Simulation summary

We ran r²SCANh on Ag3 P1 Se4 [Pmn2_1] and found that its calculated width of the largest electronic gap close to EF is 1.463 eV and its calculated energy gap between occupied and unoccupied states is 1.463 eV.
When Rb(Cs) in cesium octafluororhenate(VII) [P4/nmm] (1/4 substitution) is calculated with r2SCAN, the calculated width of the largest electronic gap close to EF is 2.263 eV and the calculated energy gap between occupied and unoccupied states is 2.263 eV.
We ran r²SCAN+rVV10 on Al(Zn) (site 1 of 2) in Cd4 Mg1 Te7 Zn2 [Imm2] (1/4 substitution) and found that its calculated width of the largest electronic gap close to EF is 1.318 eV and its calculated energy gap between occupied and unoccupied states is 0.000 eV.
When Ge1 Na1 P1 [R3m] is calculated with r²SCAN+rVV10+SOC, the calculated width of the largest electronic gap close to EF is 0.858 eV and the calculated energy gap between occupied and unoccupied states is 0.858 eV.
We ran HSE06 on Vac(Te)⁰ (4-fold site) in Cu2 S1 Te2 Zr1 [P-1] (supercell of 24 atoms) and found that its calculated width of the largest electronic gap close to EF is 0.427 eV, its calculated energy gap between occupied and unoccupied states is 0.286 eV, its total spin magnetic moment of the cell is 2 Bohr magnetons and its max. atomic spin moment ms is 0.605 Bohr magnetons.
When As(Sb) (next to 3 Ga and 1 In) in Ga3 In1 P1 Sb3 [Amm2] (1/12 substitution) is calculated with HSE06, the calculated width of the largest electronic gap close to EF is 0.603 eV and the calculated energy gap between occupied and unoccupied states is 0.603 eV.
When Bi substituting for Se (site 2 of 3) in WMo2S3Se3 [P3m1] (1 in 12) is calculated with rVV10 (remark: doubtful: the moment doesn't fit the electron count, so bands are partly filled on this k-mesh), the calculated width of the largest electronic gap close to EF is 0.471 eV and the calculated energy gap between occupied and unoccupied states is 0.000 eV.
We ran HSE06 on Al(Sn) in Mg1 Sn1 Te4 Tl2 [I-42m] (1/4 substitution) and found that its calculated width of the largest electronic gap close to EF is 0.883 eV and its calculated energy gap between occupied and unoccupied states is 0.000 eV.
We ran HSE06 on Mg4 O7 Zn3 [R3] and found that its calculated width of the largest electronic gap close to EF is 4.390 eV and its calculated energy gap between occupied and unoccupied states is 4.390 eV.
When In1 La3 Ni1 S6 Sb1 [P1] (well-separated dopants) is calculated with optB88-vdW, the calculated width of the largest electronic gap close to EF is 0.599 eV and the calculated energy gap between occupied and unoccupied states is 0.280 eV.
When Ge substituting for Sn in PbSnS2 [R3m] (1 in 7) is calculated with HSE06, the calculated width of the largest electronic gap close to EF is 0.812 eV and the calculated energy gap between occupied and unoccupied states is 0.812 eV. Experimentally, undoped PbSnS2 (Pnma) has an optical gap of 1.05 eV.
We ran r²SCAN+D3(BJ) on Cu1 F2 O2 [C2/m] and found that its calculated width of the largest electronic gap close to EF is 0.832 eV and its calculated energy gap between occupied and unoccupied states is 0.832 eV.
When Ge(Sn) in inverse perovskite Ca3SnO (1/8 substitution) is calculated with B3LYP, the calculated width of the largest electronic gap close to EF is 0.875 eV and the calculated energy gap between occupied and unoccupied states is 0.875 eV.
When Te(As) in chalcopyrite zinc silicon diarsenide (5% Te substitution) is calculated with HSE06, the calculated width of the largest electronic gap close to EF is 1.773 eV and the calculated energy gap between occupied and unoccupied states is 0.000 eV. Experiment gives undoped ZnSiAs2 (I-42d) a band gap of 1.74 eV.
We ran SCAN0 on Bi(Se) in Cd2 Mg1 S1 Se2 [Cmc2_1] (1/12 substitution) (remark: doubtful) and found that its calculated width of the largest electronic gap close to EF is 1.527 eV and its calculated energy gap between occupied and unoccupied states is 1.527 eV.
When Hg1 S7 Te1 Zn7 [Pm] is calculated with EV93, the calculated width of the largest electronic gap close to EF is 1.068 eV and the calculated energy gap between occupied and unoccupied states is 1.068 eV.
We ran r²SCAN0 on Pb(In) in Al5 As3 In1 Sb3 [P3m1] (1/4 substitution) and found that its calculated width of the largest electronic gap close to EF is 0.243 eV and its calculated energy gap between occupied and unoccupied states is 0.000 eV.
We ran PBEsol on Ga(Ti) in O5 Ti1 W1 [Pmm2] (12.5% Ga substitution) and found that its calculated width of the largest electronic gap close to EF is 0.288 eV and its calculated energy gap between occupied and unoccupied states is 0.000 eV.
We ran HSE06 on Bi(Te) (site 2 of 2) in Al2 Ca1 Te4 [Cccm] (1/16 substitution) (remark: doubtful) and found that its calculated width of the largest electronic gap close to EF is 0.761 eV.
When Vac(Al)⁰ in Al1 Cu2 In1 O4 [C2/m] (supercell of 32 atoms) is calculated with PBEsol, the calculated width of the largest electronic gap close to EF is 1.086 eV and the calculated energy gap between occupied and unoccupied states is 0.000 eV.
We ran HLE17 on Pb substituting for As in As2O3 [C2] (1 in 12) and found that its calculated width of the largest electronic gap close to EF is 4.052 eV and its calculated energy gap between occupied and unoccupied states is 0.000 eV. When undoped As2O3 (monoclinic, P21/c) is measured, the band gap is 4.0 eV.
When Zr(Mo) in wolframite-type magnesium molybdate [P2/c] (12.5% Zr substitution) is calculated with r²SCAN+D3(BJ)-ATM, the calculated width of the largest electronic gap close to EF is 2.154 eV and the calculated energy gap between occupied and unoccupied states is 0.113 eV. When MgMoO4 (C2/m) is measured, the optical gap is 4.97 eV (the energy at which the edge's Urbach tails converge, from 100 to 500 K, by optical absorption, on a single crystal).
We ran HSE06 on Se(Te) (site 2 of 2) in Cd5 S4 Te2 Zn1 [P3m1] (1/8 substitution) and found that its calculated width of the largest electronic gap close to EF is 0.752 eV and its calculated energy gap between occupied and unoccupied states is 0.752 eV.
We ran r2SCAN on Mg3Cd3S2Te4 [P1] and found that its calculated width of the largest electronic gap close to EF is 1.668 eV and its calculated energy gap between occupied and unoccupied states is 1.668 eV.